Computed values

ZnCdSSe in Cm; HSE06@PBE; calculated widest DOS gap near the Fermi level EF: 1.981 eV; calculated highest occupied to lowest unoccupied eigenvalue gap: 1.981 eV [experimental value: Cd0.5Zn0.5S0.5Se0.5 (wurtzite, P63mc): band gap 2.43 eV (film, 300 K, optical transmission)]
GeSiO4 in P2_1, neutral silicon vacancy, 24-site supercell; DFT (PBEsol); calculated widest DOS gap near the Fermi level EF: 1.851 eV; calculated highest occupied to lowest unoccupied eigenvalue gap: 1.096 eV
Cu2O in Pn-3m, F substituting for O, 1 in 8; DFT (r2SCAN); calculated widest DOS gap near the Fermi level EF: 0.336 eV; calculated highest occupied to lowest unoccupied eigenvalue gap: 0.000 eV [experimental value: undoped Cu2O (Pn-3m): band gap 2.17 eV (0 K)]
SnGe3Si2N8 in R3m; hybrid DFT (HSE06); calculated widest DOS gap near the Fermi level EF: 3.327 eV; calculated highest occupied to lowest unoccupied eigenvalue gap: 3.327 eV
Ba2TiSnO6 in Fm-3m, neutral Sn vacancy, 40-atom cell; hybrid DFT (HSE06); calculated widest DOS gap near the Fermi level EF: 3.197 eV; calculated highest occupied to lowest unoccupied eigenvalue gap: 0.000 eV; maximum spin magnetic moment on a single atom: 0.438 μ_B
silver antimonate in Fd-3m, substitutional gold on the silver site, site fraction 1/8; DFT (r2SCAN); calculated widest DOS gap near the Fermi level EF: 0.531 eV; calculated highest occupied to lowest unoccupied eigenvalue gap: 0.531 eV [experimental value: undoped AgSbO3 (Fd-3m): band gap 2.3 eV (powder, spectroscopic ellipsometry)]
MnCs2Te2 in C2/c, substitutional copper on the manganese site, site fraction 1/6; DFT (PBE); calculated widest DOS gap near the Fermi level EF: 1.392 eV; calculated highest occupied to lowest unoccupied eigenvalue gap: 0.000 eV
Mo4Se5S3 in Cm, substitutional tungsten on the molybdenum site (site 2 of 4), site fraction 1/8; PBE+D3(BJ); calculated widest DOS gap near the Fermi level EF: 0.750 eV; calculated highest occupied to lowest unoccupied eigenvalue gap: 0.750 eV
scandium aluminate in R3c; PBE+D2; calculated widest DOS gap near the Fermi level EF: 4.763 eV; calculated highest occupied to lowest unoccupied eigenvalue gap: 4.763 eV
GaB4P5 in Cm, Si substituting for P (site 3 of 5), 1 in 15; GFN1-xTB (tight binding); calculated widest DOS gap near the Fermi level EF: 0.905 eV; calculated highest occupied to lowest unoccupied eigenvalue gap: 0.000 eV
Bi3SbTe6, 2D form; optB86b-vdW; calculated widest DOS gap near the Fermi level EF: 0.820 eV; calculated highest occupied to lowest unoccupied eigenvalue gap: 0.820 eV
Cd5Mg3Se2Te6 in Cm; DFT (LDA); calculated widest DOS gap near the Fermi level EF: 0.526 eV; calculated highest occupied to lowest unoccupied eigenvalue gap: 0.526 eV
Al6GaAs5Sb2 in Cm, neutral arsenic-on-antimony antisite (next to 4 Al), 42-site supercell; DFT (LDA); calculated widest DOS gap near the Fermi level EF: 0.245 eV; calculated highest occupied to lowest unoccupied eigenvalue gap: 0.245 eV
tetragonal germanium oxide, neutral fluorine at an interstitial site, 24-site supercell; HSE06@PBE; calculated widest DOS gap near the Fermi level EF: 3.064 eV; calculated highest occupied to lowest unoccupied eigenvalue gap: 3.064 eV; total magnetic moment per cell: 1 μ_B; maximum spin magnetic moment on a single atom: 0.398 μ_B [experimental value: undoped GeO2 (rutile, P42/mnm): band gap 4.68 eV]
Cd3ZnSe3Te in P3m1, Bi substituting for Te, 1 in 4; hybrid DFT (HSE06) (remark: doubtful: the step to a band edge, which was taken from another method's bands, may not hold here); calculated widest DOS gap near the Fermi level EF: 0.481 eV
SnTiSe4 in P3m1, neutral selenium-on-titanium antisite, 24-site supercell; PBE+D3(BJ); calculated widest DOS gap near the Fermi level EF: 0.337 eV; calculated highest occupied to lowest unoccupied eigenvalue gap: 0.337 eV
Li6SbBi in R-3m, biaxial ε∥ = -0.5% in (0001) ∥ {111}_cubic; DFT (PBEsol); calculated widest DOS gap near the Fermi level EF: 0.508 eV; calculated highest occupied to lowest unoccupied eigenvalue gap: 0.508 eV
W2SeTe3 in P3m1; DFT (PBE); calculated widest DOS gap near the Fermi level EF: 0.732 eV; calculated highest occupied to lowest unoccupied eigenvalue gap: 0.732 eV
cubic BZO, substitutional hafnium on the zirconium site, site fraction 1/7; HSE06@PBE; calculated widest DOS gap near the Fermi level EF: 5.137 eV; calculated highest occupied to lowest unoccupied eigenvalue gap: 5.137 eV [experimental value: undoped BaZrO3 (perovskite, Pm-3m): band gap 5.0 eV (powder, optical spectroscopy)]
ScInAlN3 in P-3m1, Pb substituting for Sc, 1 in 8; AM05; calculated widest DOS gap near the Fermi level EF: 0.206 eV; calculated highest occupied to lowest unoccupied eigenvalue gap: 0.000 eV
Pb7S2Te5 in C2/m; hybrid DFT (HSE06); calculated widest DOS gap near the Fermi level EF: 0.765 eV; calculated highest occupied to lowest unoccupied eigenvalue gap: 0.765 eV
GaInSeTe in R3m, substitutional bismuth on the tellurium site, site fraction 1/7; PBE+D3(BJ); calculated widest DOS gap near the Fermi level EF: 0.262 eV; calculated highest occupied to lowest unoccupied eigenvalue gap: 0.000 eV
ScSb3Se2Te4, Ti substituting for Sb (site 2 of 3) in a sheet, 1 in 6; DFT (LDA); calculated widest DOS gap near the Fermi level EF: 0.823 eV; calculated highest occupied to lowest unoccupied eigenvalue gap: 0.000 eV
rutile stannic oxide in P4_2/mnm; DFT (r2SCAN); calculated widest DOS gap near the Fermi level EF: 1.733 eV; calculated highest occupied to lowest unoccupied eigenvalue gap: 1.733 eV [experimental value: band gap 3.5 eV (n-type electrode)]